First-principles data

With DFT-LDA, we obtain for gallium(III) arsenide (GaAs) ((001) in-plane biaxial strain of -1%) (remark: without LO-TO splitting) a top optical phonon of 276 cm⁻¹. Experiment gives unstrained GaAs (F-43m) a highest zone-centre phonon of 267.5 cm⁻¹ (zone-centre TO phonon).

With PBE0@PBE, we obtain for rhombohedral MgCdSnGeO6 (R3) (+3% biaxial strain parallel to (0001), zero out-of-plane strain) a theoretical band gap of 3.38 eV.